Nb3SnH (space group Ama2, no. 40) was studied in PBEsol, fully quasi-harmonic, where its mean linear thermal expansion coefficient at room temperature (full QHA, PBEsol) equals 7.1 ppm/°C. Zr2CSe MAX phase (space group P63/mmc, no. 194) was studied in PBEsol, fully quasi-harmonic, where its mean linear thermal expansion coefficient at room temperature (full QHA, PBEsol) equals 7.0 ppm/°C. When it is measured, the linear thermal expansion coefficient is 9.36 10⁻⁶/K (polycrystal, in the basal plane, 295 to 873 K, high-temperature X-ray diffraction). Within GGA-PBEsol, SmCu2Ge2 (space group I4/mmm, no. 139) is found to have a mean linear thermal expansion coefficient at room temperature (full QHA, PBEsol) of 14.6 ppm/°C and a degree of compensation of positive thermal expansion by NTE modes at room temperature, calculated with PBEsol of 0.0 %. Within GGA-PBEsol, filled skutterudite LaOs4P12 (space group Im-3) is found to have a mean linear thermal expansion coefficient at room temperature (full QHA, PBEsol) of 6.2 ppm/°C and a degree of compensation of positive thermal expansion by NTE modes at room temperature, calculated with PBEsol of 0.0 %. Within GGA-PBEsol, CaPbSn (space group R3m, no. 160) is found to have a mean linear thermal expansion coefficient at room temperature (full QHA, PBEsol) of 16.7 ppm/°C, a degree of compensation of positive thermal expansion by NTE modes at room temperature, calculated with PBEsol of 0.0 % and an adiabatic compression heating coefficient at room temperature calculated with PBEsol of 10.8 K/GPa. Zn7Nb2N8 (space group F-43m, no. 216) was studied in GGA-PBEsol, where its mean linear thermal expansion coefficient at room temperature (full QHA, PBEsol) equals 6.2 ppm/°C and its degree of compensation of positive thermal expansion by NTE modes at room temperature, calculated with PBEsol equals 6 %. Within PBEsol, fully quasi-harmonic, PrBr (space group P63/mmc, no. 194) is found to have a mean linear thermal expansion coefficient at room temperature (full QHA, PBEsol) of 26.9 ppm/°C. Within PBEsol, fully quasi-harmonic, ZrAl4C4 (space group P-3m1, no. 164) is found to have a mean linear thermal expansion coefficient at room temperature (full QHA, PBEsol) of 6.3 ppm/°C.